Simulation summary

| Formula | Space group | System | experiment | Functional | Remark | Result |
|---|---|---|---|---|---|---|
| beryllium tantalum nitride Be<sub>2</sub>TaN<sub>3</sub> | Cmc2<sub>1</sub> | - | - | DD-RSH-CAM with spin-orbit coupling | - | calculated VBM–CBM gap 3.62 eV |
| PbZn2O4 | R-3 | - | - | r2SCAN | - | volumetric mass density 6.62 g/cm^3; cohesive energy 3.70 eV atom⁻¹ |
| Li<sub>2</sub>Si<sub>2</sub>O<sub>3</sub>Se<sub>2</sub> | P2 | - | - | r2SCAN | - | calculated minimum direct energy gap 4.26 eV |
| Ba<sub>2</sub>PtAu<sub>2</sub> intermetallic | C2/m | - | - | r2SCAN | - | bulk modulus 48 GPa |
| Ba2CoO4 | P21/c | (001) surface, on: anion | - | r2SCAN+U | - | anion-site hydrogen adsorption energy ΔE<sub>ads</sub> -1.57 eV |
| tantalum telluride Ta<sub>2</sub>Te<sub>3</sub> | P6<sub>3</sub>/mmc | - | - | r2SCAN+rVV10 | - | calculated VBM–CBM gap 0.00 eV |
| lead lanthanum copper oxide PbLa<sub>7</sub>Cu<sub>16</sub>O<sub>32</sub> | P1 | - | - | r2SCAN+U | the magnetic order is undecided | net spin moment 0.12 Bohr magnetons per atom |
| magnesium tin antimonide MgSnSb<sub>2</sub> | I-42d | (112) facet | - | r2SCAN+rVV10 | - | surface energy γ 0.60 J/m2 |
| Cu<sub>16</sub>RuSi<sub>7</sub>O<sub>24</sub> | P1 | - | - | B3LYP | the magnetic order is undecided | maximum local moment m<sub>max</sub> 1.01 μ_B; J<sub>s</sub> 0.03 T |
| Ti4Sn2O9 | P321 | - | - | r2SCAN | the magnetic order is undecided | maximum local moment m<sub>max</sub> 0.08 μ_B; J<sub>s</sub> 0.00 T; magnitude of the spin polarisation P at the Fermi energy 44 %; ferromagnetic stabilization energy relative to the lowest competing magnetic order 0.0 meV per magnetic atom |
| Hg(NO<sub>3</sub>)<sub>2</sub> | Pa-3 | - | - | r2SCAN+D4 | - | bulk modulus 30 GPa |
| L12 LaSn3 | Pm-3m | - | Young's modulus = 64 GPa (nanoindentation) | r2SCAN | - | modulus of rigidity (G) 24 GPa; Young's modulus E 64 GPa |
| ordered Hf<sub>2</sub>IrPdSnSb<sub>0.5</sub>As<sub>0.5</sub>(10-1) surface | C2 | - | - | r2SCAN | - | surface energy γ 1.86 J/m2 |
| Cu6SnO8 | Fm-3m | - | - | r2SCAN+U | - | maximum local moment m<sub>max</sub> 0.62 μ_B; J<sub>s</sub> 0.00 T; ferromagnetic stabilization energy relative to the lowest competing magnetic order -48 meV per magnetic atom |
| strontium bismuth scandium oxide Sr<sub>2</sub>BiScO<sub>6</sub> | P2<sub>1</sub>/c | (11-2) facet | - | r2SCAN | - | surface energy γ 1.23 J/m2 |
| lead tin oxide PbSn<sub>3</sub>O<sub>8</sub> | P-3m1 | - | - | r2SCAN+rVV10 | - | formation energy -1.49 eV atom⁻¹ |
| Ag7Nb8O24 | R3 | neutral O vacancy, O-rich | - | r2SCAN | - | formation energy 0.80 eV |
| OsSbP | P2<sub>1</sub>/c | - | - | HSE06 | - | calculated minimum direct energy gap 1.23 eV; bandgap calculated with spin–orbit coupling (SOC) 0.98 eV |
| zinc beryllium oxide ZnBe<sub>3</sub>O<sub>4</sub> | I-42m | - | - | HSE06 | - | calculated minimum direct energy gap 6.34 eV |
| strontium iridium tantalum oxide Sr<sub>2</sub>IrTaO<sub>6</sub> | P6<sub>3</sub>/mmc | - | - | HSE06 | - | calculated minimum direct energy gap 3.20 eV; bandgap calculated with spin–orbit coupling (SOC) 2.61 eV |
| K2Cu2PtS4 | C2/m | - | - | r2SCAN | - | cell volume per atom 19.9 Å³/atom |
| LiCu<sub>7</sub>Mo<sub>3</sub>O<sub>16</sub>(ClO<sub>4</sub>) | P1 | - | - | HSE06 | - | calculated VBM–CBM gap 3.12 eV |
| Ca2As2O7 | Pnma | - | - | r2SCAN | - | cell volume per atom 14.3 Å³/atom |
| marcasite-type OsTe<sub>2</sub> | - | - | - | HSE06 | - | calculated minimum direct energy gap 1.61 eV; bandgap calculated with spin–orbit coupling (SOC) 1.07 eV |